DFT results

DFT (PBEsol) run on rhombohedral ordered Mg0.25Hg0.75S0.5Se0.5 in R3m, No. 160 finished: energy of formation = -0.4 eV/atom
PET-OMat-S (machine-learned potential) run on triclinic SiCP2 in P1, No. 1 finished: energy relative to the Pmn21 order = -171.5 meV/atom
DFT (PBEsol) run on tetragonal CuCdGe2As4 in I-4, No. 82, +2.4% biaxial strain in the (001) plane, other dimensions held (remark: doubtful: the average over energy may be far from the value at the Fermi level itself, and can even change the other way) finished: density of states within about 0.2 eV of the Fermi level = 0.474 states/eV per atom
DFT (PBEsol) run on monoclinic Sn6Ge7Pb3 in Pm, No. 6 finished: volume = 30 Å³/atom
r²SCAN+rVV10 run on monoclinic ordered CoGe0.4Si0.6 in P2/m, No. 10 finished: net moment = 0.4 μB/atom
rSCAN run on trigonal CoCu in P-3m1, No. 164 finished: net moment = 0.9 μB/atom
hybrid DFT (HSE06) run on rhombohedral Ca4MgTe5 in R-3m, No. 166, at 1.5 GPa finished: computed band gap = 2.2 eV
DFT (PBEsol) run on monoclinic In4BAs3Sb2 in Cm, No. 8, +2% biaxial strain in the (001) plane, other dimensions held finished: energy relative to the unstrained cell = 8.179 meV/atom, mean in-plane stress, positive in tension = 2.388 GPa
hybrid DFT (HSE06) run on tetragonal ordered Ba0.5Sr0.5MgSi in P4mm, No. 99, -3.6% uniaxial strain along [100], other dimensions held finished: density of states within about 0.2 eV of the Fermi level = 0.043 states/eV per atom
r²SCAN+D3(BJ) run on orthorhombic AgC4N3 in Ima2, No. 46 finished: computed band gap = 3.7 eV
AM05 run on monoclinic Sr2VO3 in C2/m, No. 12 finished: net moment = 0.0 μB/atom
MS2 run on tetragonal SiC in P-4m2, No. 115 finished: density of states within about 0.2 eV of the Fermi level = 0.235 states/eV per atom
DFT (r2SCAN) run on Pt2CuZn in Pmmm finished: bulk modulus = 201 GPa
MACE-MPA-0 (machine-learned potential) run on rhombohedral SrAlB2O6 in R-3, No. 148 finished: shear modulus (Hill average) = 36.93 GPa, Young's modulus (Hill average) = 98.30 GPa, elastic constant C11 = 206.5 GPa, elastic constant C12 = 80.37 GPa, elastic constant C13 = 62.80 GPa, elastic constant C33 = 104.7 GPa
DFT (PBEsol) run on FeIrCuZn in F-43m finished: mean Fermi velocity = 3.117 10⁵ m/s, spin polarisation near the Fermi level = -57.13 %, largest spin moment on one atom = 2.749 μB
DFT (r2SCAN) run on tetragonal OsSn2 in I4/mcm, No. 140, +3% uniaxial strain along [100] (remark: doubtful: the cell's symmetry or starting geometry may have kept it from a lower structure) finished: density of states within about 0.2 eV of the Fermi level = 0.819 states/eV per atom, energy relative to the unstrained cell = 10.94 meV/atom, uniaxial stress, positive in tension = 5.420 GPa
PET-OMAD-S (machine-learned potential) run on hexagonal ordered Ta0.5Nb0.5C in P-6m2, No. 187 finished: lowest optical phonon at the zone centre (negative if imaginary) = 148.7 cm⁻¹
DFT (LDA) run on tetragonal YAg2Ga2 in I4/mmm, No. 139 finished: energy of formation = -0.3 eV/atom
DFT (PBEsol) run on tetragonal EuMg2Au2 in I4/mmm, No. 139 finished: net moment = 1.4 μB/atom
DFT (PBEsol) run on Y4OTe5 in C2/m finished: lowest optical phonon at the zone centre (negative if imaginary) = -99.46 cm⁻¹
PBEsol+D3(BJ) run on monoclinic ordered Rb1.5Na0.5AuAs in Pm, No. 6 (remark: doubtful: it includes the strain energy of another functional's geometry) finished: energy of formation = -0.4 eV/atom
HSE06+D3(BJ) run on cubic TaTe2 in Pa-3, No. 205 finished: computed band gap = 0.0 eV; vs experiment: TaTe2 (C2/m): band gap 0 eV (metallic, no gap)
r²SCAN+D3(BJ) run on triclinic C14H8Hg2I4S6 in P-1, No. 2, +1.5% biaxial strain in the (001) plane finished: computed band gap = 2.0 eV
DFT (PBEsol) run on trigonal VPd4Si5 in P3m1, No. 156 finished: density of states within about 0.2 eV of the Fermi level = 0.488 states/eV per atom
hybrid DFT (HSE06) run on trigonal In3Ga3P2As4 in P3m1, No. 156, +1.6% biaxial strain in the (11-20) plane finished: computed band gap = 0.6 eV
DFT (r2SCAN) run on rhombohedral In2Al5P4As3 in R3m, No. 160 finished: computed band gap = 1.1 eV
PET-OMAD-S (machine-learned potential) run on triclinic ZnSc3AsTe4 in P1, No. 1 finished: bulk modulus = 24 GPa
HSE06@PBE run on cubic Rb4MoS4 in P-43m, No. 215, +1.2% shear strain between [110] and [001] finished: computed band gap = 1.4 eV
MACE-MPA-0 (machine-learned potential) run on trigonal UBi2O6 in P-3m1, No. 164 finished: energy of formation = -2.2 eV/atom
PET-MAD-S 1.6 (machine-learned potential) run on cubic ordered Zr0.5Ti0.5Ir3 in Fm-3m, No. 225, +1.6% uniaxial strain along [001] finished: volume = 15 Å³/atom
DFT (PBEsol) run on rhombohedral SrCa2Ni9 in R-3m, No. 166 finished: lattice constant a = 4.974 Å, lattice constant c = 23.87 Å, density = 6.778 g/cm³, mean distance to the nearest neighbour = 2.526 Å
hybrid DFT (HSE06) run on Nb2CuAl3 in R-3m finished: shear modulus (Hill average) = 125.7 GPa, Young's modulus (Hill average) = 299.3 GPa, elastic constant C11 = 322.4 GPa, elastic constant C12 = 68.21 GPa, elastic constant C13 = 79.78 GPa, elastic constant C33 = 351.7 GPa